NbTi3Al4 [P4/mmm, No. 123]
functional: SCAN
density of states N(E) averaged over approximately EF ± 0.2 eV: 0.608 states/eV per atom

LiLaAg4Ge4 [P4mm, No. 99]
functional: DFT (r2SCAN)
density of states N(E) averaged over approximately EF ± 0.2 eV: 0.392 states/eV per atom

ordered W0.5Mo0.5O3, sheet, isotropic in-plane strain of +2.4%
functional: HSE06@PBE
remark: doubtful
E_vac − E_VBM: 9.49 eV

Ge2SiC [P-4m2], +1% biaxial strain in the (100) plane
functional: PBEsol+D3(BJ)
density of states N(E) averaged over approximately EF ± 0.2 eV: 0.063 states/eV per atom

alpha-Al2O3 [R-3c], -3.6% biaxial strain in the (0001) plane
functional: optB88-vdW
volume: 8.4 A^3/atom
experiment: unstrained Al2O3 (R-3c): volume = 8.48 Å³/atom (diffraction)

LiZrPt2 [Fm-3m]
functional: PET-OMAD-S (machine-learned potential)
volume: 15.9 A^3/atom

ordered AlSe0.5S0.5 [P-6m2, No. 187]
functional: DFT (LDA)
calculated energy gap: 1.12 eV

ordered AlP0.6As0.4 [R3m, No. 160]
functional: DFT-PBEsol
effective mass of electrons: 0.32 m_e